First-principles data

Formula; Symmetry; Case; Theory; Remark; Result; measured
Li2Pt7Pd7; Cm; -; PBE; -; volume 15.0 Å^3/atom; -
ReMoO6; #99; -; r²SCAN; -; formation energy -1.90 eV per atom; -
MoRu; #187; under 5 GPa pressure; PET-OMat-S (machine-learned potential); -; volume 14.5 Å^3/atom; -
double perovskite barium nickel tungstate; -; -; mBJ; -; maximum local spin moment 1.813 Bohr magnetons; ordered moment 2.3 μB (perovskite, for Ni, neutron diffraction)
Zn2STe; R3m; -; Stillinger-Weber (force field); -; compression modulus 95 GPa; -
Cs3La3Si2Cl4; #9; -; LDA; -; hole effective mass (harmonic mean over directions) 1.863 m₀; -
ZrRu3C; #221; under 6 GPa pressure; r²SCAN; -; density of states N(E) averaged over approximately E_F ± 0.2 eV 0.278 states/eV per atom; -
YNbCoAu; #38; -; SevenNet-l3i5 (machine-learned potential); -; volume 19.1 Å^3/atom; -
HgBrI; #115; -; PBE+D3(BJ); -; calculated min. direct gap 0.861 eV; HgBrI (alloy, Cmc21): band gap 2.7 eV (approximate absorption edge from UV-vis diffuse reflectance)
ordered Mg0.5Zn0.5O; #115; -2% isotropic strain within the (001) plane; HSE06@PBE; -; calculated min. direct gap 3.604 eV; Mg0.5Zn0.5O (alloy, P63mc): band gap 4.5 eV (film)
ScGaGeSiO7; #1; -; PBEsol; -; ε(0) 11.3; -
B2 ruthenium aluminide; #221; +1% isotropic strain within the (001) plane; PBEsol; -; "density of states N(E) averaged over approximately E_F ± 0.2 eV 0.798 states/eV per atom; average v_F 5.530 10⁵ m/s; strain energy E_s 2.561 meV atom⁻¹; average in-plane stress (tensile positive) 3.222 GPa"; -
Hf2Sb; P4/nmm; -; rSCAN; -; volume 21.7 Å^3/atom; -
TiMoN2; #187; -; PBEsol; without LO-TO splitting; highest phonon wavenumber at q = 0 (without LO–TO splitting) 604 cm-1; -
eta2-AlCu; -; +2.4% equibiaxial strain in (100), other strain components zero; PBE; -; "mean NN distance 2.509 Å; shortest Al–neighbor distance in the first coordination shell 2.424 Å; first-shell Al bond distance (max.) 3.132 Å"; -
PbSe (lead selenide); #216; -; PET-MAD-S 1.6 (machine-learned potential); doubtful: it includes the strain energy of another functional's geometry; ΔE relative to the B1 phase 246.3 meV atom⁻¹; -
L12 PdFe3; #221; -; LDA (VWN); -; "density of states N(E) averaged over approximately E_F ± 0.2 eV 1.167 states/eV per atom; spin polarisation near the Fermi level -72.92 %; maximum local spin moment 2.714 Bohr magnetons"; -
MgSiO3 (magnesium metasilicate); #161; -; rigid-ion Morse (force field); -; "c44 77.38 GPa; ν (Hill average) 0.305; longitudinal acoustic velocity (polycrystalline average) 9.424 km s⁻¹; transverse sound velocity v_t of the polycrystalline aggregate 4.992 km s⁻¹; θ_D^el 801.6 K"; "MgSiO3 (Pbca): Debye temperature 732 K (single crystal, from elastic constants, mean sound speed from measured single-crystal elastic constants); MgSiO3 (enstatite, Pbca): Poisson's ratio 0.22; MgSiO3 (perovskite, Pnma): longitudinal speed of sound 10.94 km/s (298 K), transverse speed of sound 6.57 km/s (298 K, Brillouin scattering)"
Sr2ZrTiO6; Amm2; -; rigid-ion Morse (force field); "doubtful; without LO-TO splitting"; highest phonon wavenumber at q = 0 (without LO–TO splitting) 963 cm-1; -
SnSi5C6; #157; -; PET-OMAD-S+D3(BJ) (machine-learned potential); -; "polycrystalline shear modulus in the Voigt-Reuss-Hill approximation 158.7 GPa; isotropic Young's modulus in the Voigt–Reuss–Hill (VRH) scheme 378.5 GPa; c11 438.9 GPa; c12 109.7 GPa; c13 64.00 GPa; c33 492.6 GPa"; -
Hf2SiN4; R3m; -; PBEsol; -; "calculated density 9.196 g/cm^3; mean NN distance 1.867 Å; lattice constant a 6.432 Å; lattice constant c 13.34 Å; mean distance between the Hf site and its first-shell neighbors 2.176 Å"; -
SrSnO3 (strontium stannate); #63; under 7.5 GPa pressure; PBE; -; "calculated density 6.433 g/cm^3; mean NN distance 2.154 Å; shortest Sn nearest-neighbor distance 2.056 Å"; SrSnO3 (orthorhombic, Pnma) at ambient pressure: density 6.56 g/cm³ (powder, X-ray density)
AlBN2; -; sheet; r²SCAN; -; mean in-plane stiffness (2D Young's modulus) 158.4 N/m; -
TaVSe5; #107; -; PBE; doubtful: it includes the strain energy of another functional's geometry; formation energy -0.23 eV per atom; -
RhPtAl2; #123; -0.75% isotropic strain within the (001) plane; PBE; -; "density of states N(E) averaged over approximately E_F ± 0.2 eV 0.422 states/eV per atom; average v_F 5.612 10⁵ m/s"; -
Co3Ir; #25; -; LAK; -; "density of states N(E) averaged over approximately E_F ± 0.2 eV 0.670 states/eV per atom; spin polarisation near the Fermi level -51.36 %; maximum local spin moment 2.019 Bohr magnetons"; -
InSbSe2Te; -; sheet, constrained to the BiSbSe2Te lattice; r²SCAN; doubtful; electron affinity 5.05 eV; -
face-centered cubic tantalum; -; -; PBEsol; doubtful: the cell is unstable against strain in DFT; "c11 107.3 GPa; c12 251.3 GPa; c44 51.76 GPa"; -
HfZrPtAl; #216; -; PBEsol; -; formation energy -0.37 eV per atom; -
AlB4N4P; #8; -; rev-vdW-DF2; -; "lattice constant a 16.41 Å; unit cell dimension b 2.725 Å; lattice constant c 5.075 Å; calculated density 2.319 g/cm^3; mean NN distance 1.507 Å; conventional unit-cell parameter β 97.35 degrees"; -
ordered Ta0.6Nb0.4Ru; #123; -3% equibiaxial strain in (110), other strain components zero; PBEsol; doubtful; strain energy E_s 54.08 meV atom⁻¹; -
Cd2Hg2S3Se; P3m1; -; PBE; -; "lattice constant a 4.264 Å; lattice constant c 13.91 Å; calculated density 6.072 g/cm^3; mean NN distance 2.593 Å; shortest Hg–neighbor distance in the first coordination shell 2.600 Å; first-shell Hg bond distance (max.) 2.711 Å"; -